DFT results

When MoPtAl2 (P4/mmm) is calculated with DFT-PBEsol, the volume is 14 Å³ per atom.
As measured, GeS2 (I-42d) has a volume of 22.88 Å³/atom (diffraction). We ran AM05 on GeS2 (germanium disulfide) (I-42d) and found that its volume is 25 Å³ per atom.
When In7Sn2 (P-31m) (+0.8% biaxial strain in the (11-20) plane) is calculated with DFT (r2SCAN), the volume is 27 Å³ per atom.
When Mo4C2SiGe (P-6m2) is calculated with DFT-PBEsol, the volume is 13 Å³ per atom.
We ran DFT-PBEsol on La2Zn2Al4SiGe (Amm2) and found that its volume is 19 Å³ per atom.
We ran rSCAN on LiZrPtGa (F-43m) and found that its volume is 16 Å³ per atom.
When Sc2HfCu (P4/mmm) (-1% uniaxial strain along [001]) is calculated with MACE-MPA-0 (machine-learned potential), the volume is 20 Å³ per atom.
When Ga2Al2PBi3 (P3m1) is calculated with DFT (LDA), the volume is 28 Å³ per atom.
In experiments on AgInTe2 (I-42d) at ambient pressure, the volume is 33.02 Å³/atom (diffraction). We ran HISS on AgInTe2 (silver indium telluride) (I-42d) (at 0.5 GPa) and found that its volume is 33 Å³ per atom.
We ran r2SCAN+SOC on In2B2AsSb3 (P-4m2) and found that its volume is 24 Å³ per atom.
When MoSiB4 (P6/mmm) is calculated with OFR2, the volume is 9 Å³ per atom.
When BiInSb2S6 (R3m) is calculated with SevenNet-l3i5+D3(BJ) (machine-learned potential), the volume is 23 Å³ per atom.